Calculated properties

1. cubic CsBiO₃ (space group Pm3̄m), same cell size and shape as RbBiO₃: PET-OMat-S (machine-learned potential) speed of sound (longitudinal, polycrystalline) 4.952 km/s, transverse sound velocity v_t of the polycrystalline aggregate 2.963 km/s, θ_D from the mean sound velocity 384.7 K
2. PbSrHf2O6 (space group Fm-3m): MACE-MPA-0 (machine-learned potential) speed of sound (longitudinal, polycrystalline) 5.816 km/s, transverse sound velocity v_t of the polycrystalline aggregate 3.262 km/s, θ_D from the mean sound velocity 445.3 K
3. fcc Fe: PET-OMat-S (machine-learned potential) (remark: not the ground state) speed of sound (longitudinal, polycrystalline) 5.156 km/s, transverse sound velocity v_t of the polycrystalline aggregate 3.328 km/s, θ_D from the mean sound velocity 499.3 K; vs experiment: Fe (Im-3m): transverse speed of sound = 3200 m/s, Debye temperature = 453 K (calorimetric, heat capacity Debye fit); Fe (cubic): longitudinal speed of sound = 5.936 km/s (0 K)
4. InC (space group Fm-3m): PET-OMAD-S (machine-learned potential) speed of sound (longitudinal, polycrystalline) 5.817 km/s, transverse sound velocity v_t of the polycrystalline aggregate 3.254 km/s, θ_D from the mean sound velocity 451.7 K
5. cubic LaIn₃ (space group Pm3̄m): MACE-MPA-0 (machine-learned potential) speed of sound (longitudinal, polycrystalline) 3.496 km/s, transverse sound velocity v_t of the polycrystalline aggregate 2.053 km/s, θ_D from the mean sound velocity 224.3 K; vs experiment: Debye temperature = 170 K (AuCu3 type, calorimetric, specific heat)
6. delta-VN: PET-OMAD-S (machine-learned potential) speed of sound (longitudinal, polycrystalline) 9.080 km/s, transverse sound velocity v_t of the polycrystalline aggregate 4.906 km/s, θ_D from the mean sound velocity 801.0 K; vs experiment: Debye temperature = 420 K (B1, calorimetric, computed per mole of metal atoms only, low-temperature specific heat)
7. cubic WS₂ (space group Fd3̄m), same cell size and shape as SnS₂: PET-MAD-S 1.6 (machine-learned potential) speed of sound (longitudinal, polycrystalline) 2.047 km/s, transverse sound velocity v_t of the polycrystalline aggregate 1.371 km/s, θ_D from the mean sound velocity 155.5 K; vs experiment: unstrained WS2 (2M (monoclinic, 1T' layers), C2/m): Debye temperature = 206.7 K (powder, calorimetric, heat capacity)
8. Sc3BSn (space group Pm-3m), on the lattice of Sc3BPb: DFT (LDA) speed of sound (longitudinal, polycrystalline) 6.396 km/s, transverse sound velocity v_t of the polycrystalline aggregate 4.024 km/s, θ_D from the mean sound velocity 493.5 K
9. orthorhombic InAl₃Sb₂As₂ (space group Amm2): PBE+D4 speed of sound (longitudinal, polycrystalline) 4.711 km/s, transverse sound velocity v_t of the polycrystalline aggregate 2.629 km/s, θ_D from the mean sound velocity 289.4 K
10. cubic BaPbO₃: PET-OMat-S (machine-learned potential) speed of sound (longitudinal, polycrystalline) 4.817 km/s, transverse sound velocity v_t of the polycrystalline aggregate 2.803 km/s, θ_D from the mean sound velocity 363.8 K; vs experiment: BaPbO3 (phase not stated): Debye temperature = 166 K (oxygen-deficient, n-type)
11. rock-salt CuCl: DFT (PBEsol) (remark: doubtful) speed of sound (longitudinal, polycrystalline) 4.228 km/s, transverse sound velocity v_t of the polycrystalline aggregate 1.407 km/s, θ_D from the mean sound velocity 190.8 K; vs experiment: CuCl (sphalerite, F-43m): Debye temperature = 240 K (300 K); CuCl (zincblende, F-43m): longitudinal speed of sound = 3.512 km/s (Hill average from single-crystal stiffnesses, ultrasonic pulse), transverse speed of sound = 1.456 km/s (Hill average from single-crystal stiffnesses, ultrasonic pulse)
12. cubic BaSi₂: DFT (PBE) speed of sound (longitudinal, polycrystalline) 4.855 km/s, transverse sound velocity v_t of the polycrystalline aggregate 2.859 km/s, θ_D from the mean sound velocity 319.8 K; vs experiment: BaSi2 (Pnma): longitudinal speed of sound = 4.1 km/s (measured sound velocity), Debye temperature = 260 K
13. cubic MnFe₃ (space group Pm3̄m): MACE-MPA-0 (machine-learned potential) speed of sound (longitudinal, polycrystalline) 5.240 km/s, transverse sound velocity v_t of the polycrystalline aggregate 3.377 km/s, θ_D from the mean sound velocity 496.6 K
14. antiperovskite Sc₃BPb: PET-OMat-S (machine-learned potential) speed of sound (longitudinal, polycrystalline) 5.521 km/s, transverse sound velocity v_t of the polycrystalline aggregate 3.464 km/s, θ_D from the mean sound velocity 414.6 K
15. ZnCd3Se4 (space group P-43m): PET-OMat-S (machine-learned potential) speed of sound (longitudinal, polycrystalline) 3.638 km/s, transverse sound velocity v_t of the polycrystalline aggregate 1.839 km/s, θ_D from the mean sound velocity 201.6 K
16. rock-salt BaO: PET-OMat-S (machine-learned potential) speed of sound (longitudinal, polycrystalline) 4.512 km/s, transverse sound velocity v_t of the polycrystalline aggregate 2.542 km/s, θ_D from the mean sound velocity 300.1 K; vs experiment: longitudinal speed of sound = 4.489 km/s (rock salt, 280 K, adiabatic, Hill average of single-crystal constants, ultrasonic pulse), transverse speed of sound = 2.476 km/s (rock salt, 296 K, adiabatic, Hill average of single-crystal constants, ultrasonic pulse), Debye temperature = 370 K (rock salt, calorimetric, from very high temperature heat capacity)